Calculated properties

orthorhombic ordered GeS₀.₅Se₀.₅ (Pmc2₁), 2D sheet, thickness of 4 layers by DFT (LDA) -> calculated band gap 0.91 eV; vs experiment: bulk GeS0.5Se0.5 (alloy, Pnma): band gap = 1.38 eV (polarised absorption and photoreflectance)
alpha-caesium chloride, (110)-oriented surface, t_film = 23.0 Å by HSE06@PBE -> ionization energy 6.44 eV; vs experiment: CsCl (Pm-3m): ionisation energy = 7.71 eV (photoelectric threshold)
LaYO3 (P-3m1) by r2SCAN+D3(BJ)-ATM -> volume 14.9 Å³/atom
perovskite Ti₃AlC, neutral C vacancy, supercell size: 40 atoms by DFT (LDA) -> density of states within about 0.4 eV of the Fermi level 0.777 states/eV per atom